With HSE06+D3(BJ), we obtain for C6H18B3Cl6N3Ge3 (R3c) an enthalpy of formation of -0.53 eV/atom.
With DFT-PBEsol, we obtain for KNbI5Cl (P1) an electron band mass of 1.04 mₑ.
With DFT (r2SCAN), we obtain for PdAu2Zn5 (I4/mmm) (at a pressure of 8 GPa) an a of 4.143 Å, a c lattice constant of 13.13 Å, a crystallographic density Dx of 12.19 g/cc, a ⟨dNN⟩ of 2.614 Å, a min. Zn–1NN distance of 2.599 Å and a longest Zn–X distance (X = first-shell neighbor) of 2.930 Å.
Calculations on ordered Sn0.75Si0.25 (I-42d) with AM05 yield a cell volume per atom of 24.4 Å3/atom.
With DFT (r2SCAN), we obtain for Pb3S2Se (P63/mmc) (remark: doubtful) an electron band mass of 0.29 mₑ.
Calculations on Sn8S4SeTe3 (C2/m) (+1% [001] uniaxial strain) with MACE-MPA-0 (machine-learned potential) yield an energy difference ΔE with respect to the unstrained lattice of 0.306 meV atom⁻¹ and a uniaxial stress (tension positive) of 0.353 GPa.
Calculations on Pb3ZrTi2O9 (P4/mmm) (at a pressure of 3 GPa) with DFT (r2SCAN) yield a relative change in volume ΔV/V0 of -1.590 %.
With PET-MAD-S 1.6+D3(BJ) (machine-learned potential), we obtain for B3Al5Sb7As (R3m) a K0 of 67 GPa.
With r2SCAN+D3(BJ), we obtain for GaYN2 (P-3m1) an electron band mass of 0.24 mₑ.
Calculations on Co2Ag2Cu (I4mm) with PET-OMat-S (machine-learned potential) yield a lowest zone-center optical phonon frequency (negative if imaginary) of 78.93 cm⁻¹.
With DFT (r2SCAN), we obtain for ψ-Au3In2 ((10-10) biaxial strain, ε = +1.6%) a cell volume per atom of 21.3 Å3/atom.
Calculations on PdNi2Al (P4/mmm) with DFT (LDA) (remark: doubtful: it includes the strain energy of another functional's geometry) yield an enthalpy of formation of -0.48 eV/atom.
With optB88-vdW, we obtain for Ge3SSe3Te2 (P3m1) a mean density of states in a window of roughly ±0.2 eV centred on EF of 0.487 states/eV per atom.
With hybrid DFT (HSE06), we obtain for MnPd4Ag (P-1) (at the lattice parameters of MnPd4Cu) a computed bandgap of 0.00 eV.
In experiments on PoCl2 (Pmmm), the volume is 23.77 Å³/atom (diffraction). With DFT-PBEsol, we obtain for PoCl2 (P4/mmm) (starting symmetry: Pmmm) a cell volume per atom of 27.1 Å3/atom.
With DFT-PBEsol, we obtain for Rb5RhTeO2 (P4/mmm) an elastic stiffness coefficient c44 of 7.82 GPa, a largest local spin magnetic moment μ_spin of 1.289 μB, a Poisson's ratio (Voigt–Reuss–Hill average) of 0.292, a speed of sound (longitudinal, polycrystalline) of 3.016 km/s, a transverse sound velocity vt of the polycrystalline aggregate of 1.634 km/s and an elastic-constant Debye temperature TD of 169.3 K.
Calculations on RhCo3Ag (R3m) with MACE-MPA-0 (machine-learned potential) yield an elastic stiffness coefficient c44 of 58.46 GPa, a Poisson's ratio (Voigt–Reuss–Hill average) of 0.309, a speed of sound (longitudinal, polycrystalline) of 5.285 km/s, a transverse sound velocity vt of the polycrystalline aggregate of 2.780 km/s and an elastic-constant Debye temperature TD of 390.8 K.
With SOGGA, we obtain for Ta2WGe2 (P4/mbm) a cell volume per atom of 15.8 Å3/atom.
With hybrid DFT (HSE06), we obtain for MnFe3Co3 (Fmm2) (-1.2% [010] uniaxial strain) a magnetization M of 2.59 Bohr magnetons per atom.
With rev-vdW-DF2, we obtain for GeSSe (P63mc) a K0 of 37 GPa.
With DFT (r2SCAN), we obtain for NbRuFeIn (F-43m) ((001) biaxial strain, ε = -1.5%) an energy difference ΔE with respect to the unstrained lattice of 7.935 meV atom⁻¹ and an avg. in-plane stress (+ = tension) of -5.625 GPa.
Calculations on KScBi2O6 (R3) (R3 order with 50% unlike pairs) with SevenNet-l3i5 (machine-learned potential) yield a cell volume per atom of 15.3 Å3/atom.
With DFT (r2SCAN), we obtain for LiLuNiSi (F-43m) (at the lattice parameters of LiScNiSi) a K0 of 151 GPa.
Calculations on MoPd8 (I4/mmm) (+1.5% biaxial strain in the (001) plane) with GFN1-xTB (tight binding) yield a cell volume per atom of 16.2 Å3/atom.